First-principles data

At the r²SCAN+rVV10 level, ilmenite-type MgGeO3 in R-3, rhombohedral shows an atomic volume of 9.6 Å3/atom. As measured, it has a volume of 9.67 Å³/atom (diffraction). According to r²SCANh, SrMg8Hg3S12 in P1 has a calculated band gap of 2.92 eV. At the r²SCAN+rVV10 level, the AlTeI (1 0 1) surface in P21/c, monoclinic shows a surface energy γ of 0.22 J m-2. According to r²SCAN, Bi14Mo5O36 in C2, monoclinic has a calculated band gap of 2.85 eV.